Calculated properties

MoSi2C3 (P6_3mc)
functional: DFT-r2SCAN
volume: 11.2 Å³/atom

PbGe (P3m1)
functional: DFT-HSE06
volume: 30.2 Å³/atom

MgHf2Ti (P4/mmm)
functional: PET-MAD-S 1.6 (machine-learned potential)
volume: 21.0 Å³/atom

BaMg6In2 (P4/mmm)
functional: DFT-r2SCAN
volume: 26.5 Å³/atom

wurtzite-derived Mg2PN3, +1% uniaxial deformation along [001]
functional: r²SCAN+D3(BJ)
volume: 10.7 Å³/atom
measured: unstrained Mg2PN3 (Cmc21): volume 10.87 Å³/atom (diffraction)

Al2InGaPSb3 (Amm2)
functional: DFT-PBEsol
volume: 28.0 Å³/atom

Mg2Cd2HgTe5 (Imm2)
functional: MACE-MPA-0 (machine-learned potential)
volume: 36.0 Å³/atom

CaGeI4 (C2/m)
functional: rVV10
volume: 38.3 Å³/atom

Ba4Pt2ZnCuSb4 (Imm2), -1% uniaxial deformation along [001]
functional: r²SCAN+D3(BJ)-ATM
volume: 29.5 Å³/atom

LuBrI2 (P21/m)
functional: DFT-r2SCAN
volume: 39.6 Å³/atom

In3Ga2AsSb4 (R3m)
functional: DFT-r2SCAN
volume: 31.3 Å³/atom

ordered Mg0.75Zn0.25O (Cmmm), pressurized to 2 GPa
functional: PET-MAD-S 1.6 (machine-learned potential)
volume: 9.3 Å³/atom

Ba8SiGe3O16 (Pm)
functional: SevenNet-0 (machine-learned potential)
volume: 17.5 Å³/atom

SrAuSi (P63/mmc)
functional: TM
volume: 24.0 Å³/atom

A15 V3Ir (Pm-3n), +1.2% biaxial strain in the (111) plane
functional: r²SCAN+D3(BJ)
volume: 13.4 Å³/atom
measured: unstrained V3Ir (Pm-3n): volume 13.70 Å³/atom (diffraction)

HfNi2Si2 (I4/mmm)
functional: optB88-vdW
volume: 13.7 Å³/atom

SrCuZn2Ga (Imm2)
functional: DFT (LDA)
volume: 18.1 Å³/atom

CsCaP (P4/nmm)
functional: BEEF-vdW
volume: 35.9 Å³/atom

Sr2LaNbO6 (C2/m)
functional: DFT-HSE06
volume: 15.1 Å³/atom

LuCo2B2 (Fddd)
functional: DFT-PBEsol
volume: 11.3 Å³/atom

V4GaSnC2 (P-6m2)
functional: AM05
volume: 12.4 Å³/atom

CaTiAu2Ge (I-4m2)
functional: revTPSS
volume: 19.8 Å³/atom

Ag2GeS2Te (Imm2)
functional: DFT-PBEsol
volume: 24.4 Å³/atom

RbCu4S3 (P4/mmm)
functional: DFT (LDA)
volume: 16.5 Å³/atom